ZrSe2 (space group R-3m, No. 166), 2D sheet, 1 ML | DFT (LDA) | calculated smallest direct gap: 1.048 eV [experiment: bulk ZrSe2 (P-3m1): smallest direct gap 1.61 eV]